First-principles data

formula	space group	system	functional	remark	result	experiment
BaFe2HfO6	No. 155	-	revTPSS	doubtful: it includes the strain energy of another functional's geometry	formation energy from the elements -2.03 eV per atom	-
W4S5Se3	No. 6	Pm order with 18% unlike pairs	PBE+D3(BJ)	-	calculated minimum vertical band gap 1.126 eV	-
Hf3SnS8	P-3m1	-	rVV10	-	direction-averaged hole mass mh (harmonic mean) 0.736 m₀	-
Ga2NP	P-4m2	-3.6% uniaxial strain along [100]	optB88-vdW	-	calculated bandgap energy 0.00 eV	-
Sc2GaAlO6	No. 187	-	GGA-PBE	-	direction-averaged hole mass mh (harmonic mean) 1.161 m₀	-
Ti4C3N	R-3m	-2% biaxial strain in the (0001) plane	GFN1-xTB (tight binding)	-	E_strain 11.78 meV/atom; average in-plane stress (σxx + σyy)/2 (tensile > 0) -10.24 GPa	-
beta-bismuth monoiodide	-	-	revPBE+D3	-	calculated bandgap energy 0.67 eV	band gap = 0.12 eV (at 316 K, by angle-resolved photoemission, on a single crystal)
Ru2PtNiSi4	No. 6	-	GGA-PBE	-	a-axis length 5.534 angstrom; lattice parameter b 3.119 angstrom; unit-cell parameter c 6.336 angstrom; D_calc 8.627 g/cc; mean nearest-neighbour (NN) spacing 2.391 angstrom; interaxial angle β in the conventional cell 90.22 deg	-
ScMnBC	No. 99	-	MACE-MPA-0 (machine-learned potential)	without LO-TO splitting	ω_max(Γ) 1169 cm^-1	-
LuV4Al8	No. 139	-	GGA-PBE	-	mean atomic volume 16.5 Å³/atom	-
InGa2Al2Sb5	No. 160	-	GGA-PBEsol	-	D_calc 5.067 g/cc; mean nearest-neighbour (NN) spacing 2.671 angstrom; a-axis length 4.395 angstrom; unit-cell parameter c 53.89 angstrom; mean distance between the antimony site and the 4 closest atoms 2.693 angstrom	-
LaYAl2O6	I-42m	at 16 GPa	GGA-PBEsol	-	mean atomic volume 9.8 Å³/atom	-
PbSiGe2	P3m1	-1.6% biaxial strain in the (0001) plane	r2SCAN meta-GGA	-	calculated bandgap energy 0.00 eV	-
La2TaNbO8	No. 3	-	HSE06 hybrid DFT	-	calculated minimum vertical band gap 5.214 eV	-
Zr3RuN4	No. 187	-	r2SCAN meta-GGA	-	mean atomic volume 11.6 Å³/atom	-
MgSn7O8	I4mm	-	MACE-MPA-0+D3(BJ) (machine-learned potential)	-	incompressibility 59 GPa	-